Q: What does PBEsol give for a (110)-oriented surface of cubic gallium monophosphide (5.8 Å slab)?
A: The surface energy is 0.93 J/m².
Measurements on it find a surface energy of 1.9 J/m² (zinc-blende, (110) face).

Q: What does PBE give for a (110)-oriented surface of cubic MnPtAs (F-43m) (4.2 Å slab)?
A: The work function is 4.41 eV.

Task: estimate the MACE-MPA-0 (machine-learned potential) result for cubic Si8Ge7C (F-43m).
Answer: energy of mixing from SiC and SiGe in the F-43m structure 148.5 meV/atom, Poisson's ratio (Hill average) 0.272, Vickers hardness (empirical estimate) 5.508 GPa, longitudinal speed of sound in a polycrystal 5.525 km/s, transverse speed of sound in a polycrystal 3.093 km/s and elastic Debye temperature 375.9 K

Task: estimate the r2SCAN result for the (110) surface of LiAsSe2 (C2/m) (21.6 Å film) (remark: doubtful: the cells may differ in a second way, such as a distortion that only some of them made, so their differences needn't come from the stated change).
Answer: ionization energy 5.32 eV

Q: What does HSE06@PBE give for a sheet of InGaSeTe (R3m) (1 layer)?
A: The computed smallest direct gap is 2.452 eV.

Task: estimate the PBEsol result for a (010)-oriented surface of monoclinic gold monoselenide (C2/m) (5.6 Å slab).
Answer: surface energy 0.85 J/m²

Q: What does MACE-MPA-0 (machine-learned potential) give for V_Hg^0 (site 1 of 3) in trigonal CdHg3Zn2Te6 (P3m1) (36-atom supercell, referenced to the pure elements)?
A: The formation energy is 0.91 eV.

Q: What does PBEsol give for orthorhombic CsRb5O6 (Imm2)?
A: The mean electronic relative permittivity is 2.868 and the long-wavelength refractive index (mean over directions) is 1.693.

Q: What does LDA give for H_i^0 in orthorhombic ordered Ga0.25Al0.75N (Pmc21) (32-atom supercell, referenced to the pure elements) (remark: doubtful: it includes the strain energy of another functional's geometry)?
A: The formation energy is 2.77 eV.

Task: estimate the PBE result for cubic PtInAl (F-43m).
Answer: formation energy -0.59 eV per atom

Q: What does LDA give for an ultrathin sheet of ZrSnSTe2Se?
A: The work function is 5.61 eV.

Task: estimate the PBE result for PbFCl-type lanthanum oxide chloride.
Answer: volume 19.9 Å³ per atom
Measurements on it find a volume of 19.47 Å³/atom (293 K, diffraction).

Q: What does PBE give for EuAg4Au (Cmmm) (remark: doubtful)?
A: The density of states within about 0.4 eV of the Fermi level is 0.944 states/eV per atom and the spin polarisation near the Fermi level is 56.64 %.

Task: estimate the r2SCAN result for MgZn3O4 (Amm2).
Answer: hole mass (harmonic mean over directions) 0.739 m_e

Q: What does revPBE give for the (11-20) surface of PdNiIn3 (P3m1) (8.9 Å film)?
A: The work function is 4.01 eV.

Q: What does rVV10 give for a sheet of ZrSnS4 (P2/m) (1 layer) (remark: doubtful: the gap is so narrow that the bands may be inverted)?
A: The hole mass (harmonic mean over directions) is 0.345 m_e.

Q: What does PET-OMAD-S (machine-learned potential) give for trigonal ordered Ge0.5SiSn0.5C (P3m1)?
A: The shear modulus (Hill average) is 63.49 GPa, the Young's modulus (Hill average) is 162.0 GPa, the elastic constant C11 is 198.3 GPa, the elastic constant C12 is 78.03 GPa, the elastic constant C13 is 66.80 GPa and the elastic constant C33 is 272.6 GPa.

Q: What does optB86b-vdW give for the (11-20) surface of Cd2SSe (R-3m) (6.0 Å film) (remark: doubtful)?
A: The density of states within about 0.2 eV of the Fermi level is 0.378 states/eV per atom.

Q: What does PBE+D3(BJ) give for V_Se^0 (site 1 of 4) in trigonal TiSn3Se8 (P-3m1) (cell size N_atoms = 36)?
A: The computed gap between filled and empty levels is 0.000 eV.

Q: What does PBE give for a (11-20)-oriented surface of trigonal HgGeNAs (P3m1) (3.9 Å slab)?
A: The electron affinity is 3.59 eV.

Task: estimate the PBE result for the (110) surface of PtNiCu2 (Pmm2) (6.3 Å film) (remark: doubtful: it includes the strain energy of another functional's geometry).
Answer: surface energy 1.76 J/m²

Q: What does PBEsol+D3(BJ) give for a sheet of BiSbSe3 (R3m) (3 layers) (remark: doubtful)?
A: The electron affinity is 5.12 eV.

Task: estimate the SCAN result for NbWMo2Ru2Al2 (P-4m2).
Answer: density of states within about 0.4 eV of the Fermi level 0.823 states/eV per atom

Q: What does r2SCAN give for V_S^0 (site 1 of 3) in monoclinic dialuminum trisulfide (Cc) (cell size N_atoms = 30)?
A: The mean outward shift of the defect site's first shell of neighbours is 0.070 Å and the largest shift of a host atom is 1.099 Å.

Task: estimate the PBE0@PBE result for monoclinic ordered SnS1.25Se0.75 (Cm).
Answer: computed widest gap near the Fermi level 1.967 eV and computed gap between filled and empty levels 1.967 eV
When SnS1.25Se0.75 (alloy, P-3m1) is measured, the optical gap is 1.71 eV (300 K, piezoreflectance).

Q: What does PBEsol give for Sb substituting for Se in 2H-WSSe (P63mc) (1 in 8) (remark: doubtful)?
A: The net spin moment of the cell is 0.000 μB and the largest spin moment on one atom is 0.000 μB.

Q: What does r2SCAN give for N_O (4-fold site) in tetragonal strontium gallium tantalate (I4/m) (substitution level 1/18)?
A: The substitution energy is 5.29 eV.

Task: estimate the PBEsol result for Zr2CSi (Pmc21).
Answer: volume 14.3 Å³ per atom

Q: What does r²SCAN+rVV10 give for Fe substituting for Co (site 2 of 3) in Li4Co3OF8 (Cm) (1 in 9) (remark: doubtful: it includes the strain energy of another functional's geometry)?
A: The substitution energy is -0.28 eV.

Task: estimate the GFN1-xTB (tight binding) result for cubic ordered Na0.5Li0.5Ag3I4 (F-43m).
Answer: electron effective mass 0.31 electron masses

Q: What does PBE give for a (010)-oriented surface of monoclinic ordered Ga0.75Al0.25As (Cm) (6.1 Å slab)?
A: The electron affinity is 4.75 eV.

Task: estimate the GFN1-xTB (tight binding) result for Ge31P (I-43m).
Answer: density of states within about 0.4 eV of the Fermi level 0.205 states/eV per atom